PBEsol gives a NbMoB4(11-20) slab (P6/mmm) (t_film = 6.2 Å) a calculated band-gap energy of 0.0 eV.
PBEsol gives SnGe (P63mc) a calculated band-gap energy of 0.0 eV.
r2SCAN predicts that an isolated sheet of ordered Hf0.5Zr0.5Se3 has a calculated band-gap energy of 0.9 eV.
PBEsol predicts that a VWCo2Si2(010) slab (Pmc2_1) (t_film = 13.6 Å) has a calculated band-gap energy of 0.0 eV.
r2SCAN gives ScGaO3 (R32) a calculated band-gap energy of 4.6 eV.
HSE06@PBE predicts that an ordered In0.25Al0.25Ga0.5P(010) slab (Cm) (t_film = 4.0 Å) has a calculated band-gap energy of 2.8 eV.
HSEsol gives a sheet of CrSiTe3 (R-3) (2 layers) (remark: doubtful: the step to a band edge, which was taken from another method's bands, may not hold here) a calculated band-gap energy of 0.9 eV. Experiment gives bulk CrSiTe3 (layered rhombohedral R-3) a band gap of 0.4 eV (single crystal, 300 K, UV-visible absorption).
r2SCAN predicts that a TaNb2N3(11-20) slab (P-6m2) (t_film = 4.4 Å) has a calculated band-gap energy of 0.0 eV.
PBE gives the (110) surface of SiCO4 (C2221) (4.5 Å film) a calculated band-gap energy of 6.4 eV.
PBE gives an ordered PtGe0.5Si0.5(010) slab (P2_1/m) (t_film = 7.3 Å) a calculated band-gap energy of 0.0 eV.
r²SCAN+D3(BJ)-ATM predicts that Rb2HfI5Cl (I4mm) has a calculated band-gap energy of 2.5 eV.
HSE06@PBE predicts that Hf2ZrSSe5 (Cm) has a calculated band-gap energy of 1.3 eV.
PBE predicts that PbGe3STe3 (Pm) has a calculated band-gap energy of 0.4 eV.
LDA predicts that CdAlCrS4 (Imma) has a calculated band-gap energy of 0.7 eV.
PBEsol predicts that a NaSi2(001) slab (P4_132) (t_film = 6.4 Å) has a calculated band-gap energy of 0.2 eV.
PBE predicts that Mg2SnZnO4 (Cmmm) (remark: doubtful: the gap is so narrow that the bands may be crossed or inverted) has a calculated band-gap energy of 0.0 eV.
PBEsol gives an Ag2HgSiTe4(100) slab (I-42m) (t_film = 9.4 Å) a calculated band-gap energy of 0.4 eV.
vdW-DF2 gives a (100) film of MnAlGe (about 10 Å thick, with Na for the outermost Mn) a calculated band-gap energy of 0.0 eV.
HSE06 gives ordered Sc0.5In0.5N (P4/mmm) a calculated band-gap energy of 1.6 eV.
vdW-DF-cx gives an isolated sheet of InSbTeSe2 a calculated band-gap energy of 0.6 eV.
PBE predicts that the (11-20) surface of CaGa2As2 (R-3m) (4.0 Å film) has a calculated band-gap energy of 1.0 eV.
PBEsol gives a MgMnN2(110) slab (I-42d) (t_film = 9.6 Å) (remark: doubtful) a calculated band-gap energy of 0.0 eV.
HSE06 gives an ordered Hg0.5Zn0.5Se(11-20) slab (R3m) (t_film = 8.3 Å) a calculated band-gap energy of 1.9 eV.
HSE06@PBE predicts that AgGaTe2 (I-42d) has a calculated band-gap energy of 1.1 eV. In the lab, AgGaTe2 (I-42d) shows a band gap of 1.32 eV (chalcopyrite, direct).